DFT results

Task: estimate the PBEsol result for the lithium rhodium oxide Li₂RhO₃ [Immm, orthorhombic].
Answer: volume per atom 8.7 Å³/atom

Task: estimate the r2SCAN result for Ba2CdIn7 [P-4m2].
Answer: volume per atom 29.9 Å³/atom

Q: What does MACE-MPA-0 (machine-learned potential) give for intermetallic Cr₇Ga [I4/mmm, tetragonal]?
A: The volume per atom is 12.2 Å³/atom.

Q: What does CHGNet 0.3.0 (machine-learned potential) give for SrCa₂Cr₃Ni₃P₆ [F222, orthorhombic] (at 3 GPa)?
A: The volume per atom is 15.4 Å³/atom.

Q: What does HSE06 give for GdBi₂O₄Cl [P4/mmm, tetragonal] (-3% biaxial strain in the (001) plane)?
A: The volume per atom is 16.3 Å³/atom.
Measurements on unstrained GdBi2O4Cl (P4/mmm) find a volume of 16.75 Å³/atom (diffraction).

Task: estimate the PBEsol result for the silver indium gallium selenide Ag₃InGa₂Se₆ [I4̄, tetragonal].
Answer: volume per atom 25.3 Å³/atom

Task: estimate the HSE06 result for Cd₂Zn₃S₂Se₃ [Imm2, orthorhombic].
Answer: volume per atom 24.0 Å³/atom

Q: What does PBEsol give for SiPdGe [Pnma]?
A: The volume per atom is 16.5 Å³/atom.

Q: What does vdW-DF-C09 give for BaPbHgO₂Cl₂ [Cm, monoclinic]?
A: The volume per atom is 22.7 Å³/atom.

Q: What does BEEF-vdW give for ordered Ta₂Se₀.₂₅S₀.₇₅ [I4mm, tetragonal]?
A: The volume per atom is 18.5 Å³/atom.

Task: estimate the PET-OMAD-S+D3(BJ) (machine-learned potential) result for the indium gallium nitride InGa₆N₇ [R3m, rhombohedral] (-1.5% uniaxial strain along [1-100]).
Answer: volume per atom 11.7 Å³/atom

Task: estimate the optB88-vdW result for the nickel zinc chloride NiZnCl₆ [R3̄, rhombohedral].
Answer: volume per atom 20.3 Å³/atom

Q: What does MACE-MPA-0 (machine-learned potential) give for intermetallic Zr₂VAu [P4/mmm, tetragonal]?
A: The volume per atom is 19.2 Å³/atom.

Task: estimate the r2SCAN+D3(BJ) result for VSCl [C2/m, monoclinic] (-2.4% uniaxial strain along [010]).
Answer: volume per atom 17.9 Å³/atom

Q: What does r2SCAN give for Pb₃Zn₃SeTe₅ [P2/m, monoclinic]?
A: The volume per atom is 28.3 Å³/atom.

Task: estimate the PBEsol result for the lithium barium chromium oxide Li₂BaCrO₄ [I4̄2m, tetragonal].
Answer: volume per atom 12.7 Å³/atom